At the rev-vdW-DF2 level, chalcopyrite zinc germanium arsenide (space group I-42d, No. 122) shows an isotropic shear modulus of 37.7 GPa, an isotropic Young's modulus of 93.8 GPa, an isotropic transverse contraction ratio of 0.246, a second-order elastic constant C11 of 95.7 GPa, a second-order elastic constant C12 of 44.2 GPa and a second-order elastic constant C13 of 44.9 GPa.

According to r²SCAN0, Cr2(SO4)3 (chromium(III) sulfate) (space group R-3, No. 148) has a volume of 12.3 Å³/atom. In experiments on Cr2(SO4)3 (R-3), the volume is 12.30 Å³/atom (diffraction).

According to GGA-PBE, Cr7C3 (heptachromium tricarbide) (space group Pnma, No. 62) has a computed band-gap energy of 0.00 eV. As measured, Cr7C3 (hexagonal, P63mc) has a band gap of 0 eV (metallic, no gap).

At the B3LYP level, Cs2AgF4 (space group Cmce, No. 64) shows an Ag spin magnetic moment ms of 0.59 Bohr magnetons.

At the LDA level, fluorite-type terbium dioxide (explicit 4f valence electrons) shows a lattice parameter along the a axis of 5.198 Å. In the lab, TbO2 (Fm-3m) shows a = 5.213 Å (diffraction).

At the revPBE+D3 level, UN (uranium nitride) (space group Fm-3m, No. 225) shows a U spin magnetic moment ms of 0.98 Bohr magnetons. Measurements on it find an ordered moment of 0.75 μB (rocksalt, for U, neutron diffraction).

According to r²SCAN+D4, Bi4O3(BO3)2 (space group P2_1/c, No. 14) has a static relative permittivity of 40.0.

According to HSE, hexagonal niobium disilicide has a lattice parameter along the a axis of 4.794 Å and a lattice parameter c of 6.531 Å. Experimentally, NbSi2 (P6222) has a = 4.79, c = 6.59 Å.

According to optB88-vdW, Cr2SiO4 (chromium(II) orthosilicate) (space group Fddd, No. 70) has a ΔEf of -2.17 eV atom⁻¹.

At the HSE06+D3 level, orthorhombic lithium gallium selenide shows a volume of 22.1 Å³/atom. Experiment gives LiGaSe2 (Pna21) a volume of 22.98 Å³/atom (diffraction).

At the GGA-PBE level, goslarite (ZnSO4·7H2O) shows a lattice parameter along the a axis of 6.792 Å, a length of lattice vector b of 11.998 Å and a lattice parameter c of 12.267 Å.

At the vdW-DF-cx level, Nb2CAs MAX phase (remark: the same as without the splitting, since it is a metal in vdW-DF-cx) shows a maximum Gamma-point phonon wavenumber with the LO-TO correction of 625 cm-1.